{"compound": "FeGaB", "space_group": "Pmmm", "method": "r²SCAN", "formation energy [eV atom⁻¹]": -0.08}
{"compound": "Pb2Ni3O9", "space_group": "I23", "system": "(111) surface", "method": "r²SCAN", "surface energy σ [J/m²]": 0.95}
{"compound": "AgBF₅", "space_group": "P4/n", "method": "r2SCANh", "atomic volume [Å³ per atom]": 12.6, "measured": "volume 12.86 Å³/atom (diffraction)"}
{"compound": "BaBe₂BO₃F₃", "space_group": "P6₃22", "method": "r2SCAN+rVV10", "formation energy [eV atom⁻¹]": -3.40}
{"compound": "LaCuSi", "space_group": "P-6m2", "method": "r²SCAN", "mass per unit volume [g cm⁻³]": 5.96, "cohesive energy [eV atom⁻¹]": 4.82, "DOS at the Fermi level [per eV per atom]": 0.514}
{"compound": "W₂TaZr₂C₃", "space_group": "I4/mmm", "system": "(110) face", "method": "r²SCAN", "surface energy σ [J/m²]": 2.19}
{"compound": "VAlFe₂O₆", "space_group": "R3", "method": "r2SCAN+U", "mass per unit volume [g cm⁻³]": 4.86, "formation energy with respect to competing phases [meV per atom]": 30}
{"compound": "ScPS₄", "space_group": "P2₁/c", "method": "r2SCAN+rVV10", "mass per unit volume [g cm⁻³]": 2.36, "formation energy with respect to competing phases [meV per atom]": 27, "cohesive energy [eV atom⁻¹]": 4.41}
{"compound": "In₃Ni₂Sc₄Si", "space_group": "I4/mmm", "method": "r²SCAN", "magnetic moment per atom [μ_B/atom]": 0.00}
{"compound": "Mg3Fe9O16", "space_group": "P1", "method": "r2SCAN+U", "formation energy [eV atom⁻¹]": -1.98}
{"compound": "Co₉Si₄B₂", "space_group": "I4̄2m", "method": "r²SCAN", "G [GPa]": 121, "modulus of elasticity in tension [GPa]": 311}
{"compound": "TiCrF₈", "space_group": "P1̄", "method": "r2SCAN+U+rVV10", "atomic volume [Å³ per atom]": 13.2}
{"compound": "SrFeAlTiN2", "space_group": "P21/m", "system": "(100) surface", "method": "GGA-PBEsol", "workfunction [eV]": 3.27}
{"compound": "IrTiP", "space_group": "F4̄3m", "method": "HSEsol", "magnetic moment per atom [μ_B/atom]": 0.00}
{"compound": "SbSiTe₄", "space_group": "P1̄", "method": "r2SCAN+rVV10", "atomic volume [Å³ per atom]": 33.9}
{"compound": "SnLi₂S₃", "space_group": "C2/c", "method": "r2SCANh", "calculated minimum direct energy gap [eV]": 2.47, "mass per unit volume [g cm⁻³]": 3.49, "formation energy with respect to competing phases [meV per atom]": 13, "measured": "band gap 2.38 eV (monoclinic), density 3.507 g/cm³ (monoclinic, X-ray density)"}
{"compound": "V₃BC₂", "space_group": "Cmcm", "method": "r²SCAN", "magnetic moment per atom [μ_B/atom]": 0.00}
{"compound": "SnY₃H₄", "space_group": "P4/mmm", "method": "r²SCAN", "formation energy [eV atom⁻¹]": -0.81}
{"compound": "Bi2WO7", "space_group": "Cm", "method": "r2SCAN+rVV10", "atomic volume [Å³ per atom]": 13.8}
{"compound": "V₆Sr₈O₁₉", "space_group": "C2", "method": "r2SCAN+U", "largest atomic magnetic moment [μ_B]": 1.39, "saturation magnetization [T]": 0.00, "E(lowest non-FM order) − E(FM) [meV per magnetic atom]": -13}
{"compound": "MnLu₂O₄", "space_group": "Cccm", "method": "r2SCAN+U", "mass per unit volume [g cm⁻³]": 8.06}
{"compound": "Ru₃W", "space_group": "P6₃/mmc", "method": "linear response in r2SCAN", "electron-phonon mass enhancement parameter λ at the r2SCAN level": 0.87}
{"compound": "Mn₂Li₆ON₂S", "space_group": "R3m", "system": "(0001) face", "method": "r²SCAN", "remark": "may be polar", "surface energy σ [J/m²]": 0.50}
{"compound": "Cu₁₉Pd₁₃", "space_group": "Fm3̄m", "method": "r²SCAN", "magnetic moment per atom [μ_B/atom]": 0.00}
{"compound": "MgAuInS2", "space_group": "P3m1", "method": "r2SCAN+rVV10", "formation energy [eV atom⁻¹]": -0.77}
{"compound": "Re₂ScC₂", "space_group": "P3̄m1", "system": "(0001) face", "method": "r²SCAN", "surface energy σ [J/m²]": 3.22}
{"compound": "Fe₂ThGeC", "space_group": "Cmcm", "method": "r²SCAN", "G [GPa]": 82, "modulus of elasticity in tension [GPa]": 207}
{"compound": "W₁₂Sc₅Li₃Si₁₆", "space_group": "P1", "method": "GGA-PBEsol", "mass per unit volume [g cm⁻³]": 8.87, "formation energy with respect to competing phases [meV per atom]": 47, "DOS at the Fermi level [per eV per atom]": 0.31}
{"compound": "Y₂GeS", "space_group": "R3̄m", "system": "start: HSE06", "method": "G0W0 from HSE06 with spin-orbit coupling", "energy margin of the topological classification (G0W0) [eV]": 0.27, "E_inv (G0W0, negative for inverted bands) [eV]": -0.27, "lasting inversion energy from one-shot GW [eV]": -0.27}
{"compound": "Ni₄FeHf", "space_group": "F4̄3m", "system": "(110) face", "method": "r²SCAN", "surface energy σ [J/m²]": 2.37}
{"compound": "ZnOs₃Zr₂", "space_group": "P6₃/mmc", "method": "r²SCAN", "atomic volume [Å³ per atom]": 16.6}
{"compound": "Sn₃CuAs₅", "space_group": "Cm", "method": "r2SCAN+rVV10", "formation energy [eV atom⁻¹]": 0.00}